Q: What does DFT (r2SCAN) give for KEuO2 [R-3m]?
A: The mean atomic volume is 16.9 A^3/atom.

Q: What does DFT (r2SCAN) give for LiY2CuTe4 [Pmc21]?
A: The calculated band gap Eg is 1.23 eV.

Q: What does DFT-PBE give for ReNi [Pmma]?
A: The G is 103.3 GPa and the elastic modulus (E) is 277 GPa.

Q: What does DFT (r2SCAN) give for Ir2BeSi [P4/mmm]?
A: The mean atomic volume is 11.9 A^3/atom.

Q: What does r²SCAN+rVV10 give for OsO2F [P2_12_12_1]?
A: The enthalpy of formation is -1.36 eV/atom.

Task: estimate the r²SCAN+rVV10 result for PdCl2 [P-3m1].
Answer: mean atomic volume 21.7 A^3/atom
When PdCl2 (Pnnm) is measured, the volume is 23.33 Å³/atom (diffraction).

Q: What does DFT (r2SCAN) give for GdPdPt2 [P4/mmm]?
A: The enthalpy of formation is -0.97 eV/atom.

Q: What does DFT (r2SCAN) give for YHfTaO6 [Cc]?
A: The net spin moment is 0.00 μB/atom.

Q: What does r²SCAN+U give for BeCr2O7 [I4_1]?
A: The calculated minimum direct band gap is 2.78 eV.

Task: estimate the hybrid DFT (HSE06) result for SiTe2 [C222].
Answer: calculated minimum direct band gap 1.37 eV

Task: estimate the DFT (r2SCAN) result for CuSe2 [Pnnm].
Answer: enthalpy of formation -0.13 eV/atom
As measured, it has a formation enthalpy of -43.1 kJ/mol (powder, 298.15 K, calorimetry).

Q: What does hybrid DFT (HSE06) give for LaSeBr [P2_1/c]?
A: The calculated band gap Eg is 3.20 eV.

Q: What does r²SCAN+U give for MnTi3O6 [P1]?
A: The crystal density is 4.51 g cm⁻³ and the E_hull (compound itself excluded from the hull) is 16 meV atom⁻¹.

Q: What does hybrid DFT (HSE06) give for NaInSe2 [P6_3/mmc]?
A: The calculated minimum direct band gap is 1.92 eV.

Task: estimate the hybrid DFT (HSE06) result for Rb2Ba(O2)2 [Ibam].
Answer: calculated minimum direct band gap 4.49 eV

Task: estimate the hybrid DFT (HSE06) result for Li2AgBi [F-43m].
Answer: net spin moment 0.00 μB/atom

Q: What does r²SCAN+rVV10 give for Cs2MgBe2Se4 [P42/mcm]?
A: The G is 24.1 GPa and the elastic modulus (E) is 58.7 GPa.

Task: estimate the DFT (r2SCAN) result for LuW5B4 [Pmmm] (spin-paired calculation).
Answer: calculated band gap Eg 0.00 eV

Q: What does DFT (r2SCAN) give for Tl2SiF6 [Fm-3m]?
A: The bulk elastic modulus is 26 GPa.

Q: What does DFT-PBE give for CsSrVO4 [P3]?
A: The enthalpy of formation is -2.59 eV/atom.

Task: estimate the DFT-PBE result for Rb2AgVTe4 [Fddd].
Answer: crystal density 4.54 g cm⁻³, E_hull (compound itself excluded from the hull) -26 meV atom⁻¹ and cohesive energy per atom 2.98 eV/atom

Task: estimate the r²SCAN+rVV10 result for WTeSe [Cm].
Answer: enthalpy of formation -0.32 eV/atom

Q: What does DFT (r2SCAN) give for CrCoB [Pnma]?
A: The maximum on-site magnetic moment is 1.94 Bohr magnetons, the magnetisation μ0M is 0.00 T, the magnitude of the spin polarization at the Fermi level is 0.0 % and the energetic preference for ferromagnetism over the lowest-lying alternative ordering is -141 meV per magnetic atom.

Q: What does r²SCAN+rVV10 give for Na3SbTe3 [P31m]?
A: The enthalpy of formation is -0.64 eV/atom.

Task: estimate the DFT-PBE result for Ta6Os3Cu [R3m].
Answer: mean atomic volume 16.4 A^3/atom

Q: What does r²SCAN+rVV10 give for Cs2YInCl6 [Fm-3m]?
A: The crystal density is 3.23 g cm⁻³, the E_hull (compound itself excluded from the hull) is 50 meV atom⁻¹ and the cohesive energy per atom is 3.89 eV/atom.

Task: estimate the DFT (r2SCAN) result for LiLaAl2 [Cmcm].
Answer: enthalpy of formation -0.29 eV/atom

Q: What does hybrid DFT (HSE06) give for CdI2-type VCl2 [P-3m1]?
A: The mean atomic volume is 25.2 A^3/atom.

Task: estimate the r²SCAN+rVV10 result for CsTlFe2Se4 [Cm].
Answer: crystal density 5.57 g cm⁻³, E_hull (compound itself excluded from the hull) 5 meV atom⁻¹ and cohesive energy per atom 3.69 eV/atom

Task: estimate the r²SCAN+rVV10 result for Cs2Mn7Sb4Te2 [Cmm2] (remark: the magnetic order is undecided).
Answer: maximum on-site magnetic moment 4.27 Bohr magnetons, magnetisation μ0M 0.13 T and energetic preference for ferromagnetism over the lowest-lying alternative ordering -289.1 meV per magnetic atom

Task: estimate the r²SCAN+rVV10 result for Tl2BaSnTe4 [I-42m].
Answer: bulk elastic modulus 25 GPa

Task: estimate the r²SCAN+rVV10 result for HfNBr [Pmmn].
Answer: bulk elastic modulus 46 GPa